DFT results

HSE gives RbSnS2F (No. 11) a theoretical E_g of 3.0 eV.
GW (G0W0@PBEsol) predicts that IrSn2 (No. 225) has a theoretical E_g of 0.0 eV. In experiments on it, the band gap is 0 eV (a metal, no gap).
CAM-B3LYP gives Rb2AuBr (No. 63) a theoretical E_g of 3.8 eV.
r²SCAN+SOC predicts that Sc3Pd2Zn3 (No. 189) has a theoretical E_g of 0.0 eV.
HSE gives KCaSb (No. 194) a theoretical E_g of 1.0 eV.
PBEsol+SOC predicts that Ca2ThTe2S2 (No. 65) has a theoretical E_g of 0.7 eV.
evGW@r²SCAN predicts that CsHBrI (No. 6) has a theoretical E_g of 7.1 eV.
HSE gives BaCuSn2 (No. 166) a theoretical E_g of 0.0 eV.
HSE predicts that NaLuPo2 (No. 166) (+2.4% [11-20] uniaxial strain) has a theoretical E_g of 1.7 eV.
r²SCAN+rVV10 predicts that SeS2 (No. 5) (+1% [010] uniaxial strain) has a theoretical E_g of 1.7 eV.
sX-LDA predicts that BeZn2Se3 (No. 156) has a theoretical E_g of 2.9 eV.
HSE12s gives SrTiPt (P4/nmm) (on the lattice of SrHfPt) a theoretical E_g of 0.0 eV.
B1WC gives Mg3HgTe4 (No. 215) (at 2 gigapascals) a theoretical E_g of 2.1 eV.
r²SCAN predicts that Li2CdSnS4 (No. 121) has a theoretical E_g of 2.4 eV. Measurements on Li2CdSnS4 (orthorhombic, Pmn21) find a band gap of 3.26 eV.
optB88-vdW predicts that chalcopyrite CdGeP2 (No. 122) (-1.5% [001] uniaxial strain) has a theoretical E_g of 0.5 eV. In experiments on unstrained CdGeP2 (I-42d), the band gap is 1.8 eV.
r²SCANh gives Ca2SSe (R-3m) a theoretical E_g of 3.2 eV.
GGA-PBEsol predicts that Hf3C2O (No. 164) has a theoretical E_g of 0.0 eV.
r²SCAN+rVV10 predicts that Ca2MnI6 (P-31m) has a theoretical E_g of 2.9 eV.
HSE12 predicts that Ag4Cu (No. 139) has a theoretical E_g of 0.0 eV.
PBEsol+DMFT gives ZrV3C4 (No. 221) (in the TaV3C4 lattice) a theoretical E_g of 0.0 eV.
HSE gives GdAgO2 (No. 166) a theoretical E_g of 3.7 eV.
HSEsol gives CaZrNb2B8 (No. 71) a theoretical E_g of 0.0 eV.
r²SCAN predicts that Cu3AuAl4 (No. 123) has a theoretical E_g of 0.0 eV.
HSE gives RbPtO6I (No. 149) ((11-20)-plane biaxial strain: -1.6%) a theoretical E_g of 3.9 eV.